BaTiO3 (space group Amm2) by rSCAN => average volume per atom 13.1 Å^3/atom; vs experiment: volume 12.85 Å³/atom (diffraction)
rhombohedral CoNi₃Si₄ (space group R3) by MACE-MPA-0 (machine-learned potential) => average volume per atom 11.0 Å^3/atom
tetragonal MgGeO₃ (space group I4/mcm), P = 10 GPa by PBE => average volume per atom 9.4 Å^3/atom; vs experiment: MgGeO3 (C2/c) at ambient pressure: volume 10.88 Å³/atom (293 K, diffraction)
Au (space group Fm-3m) by PBE => average volume per atom 17.9 Å^3/atom; vs experiment: volume 16.88 Å³/atom (293 K, diffraction)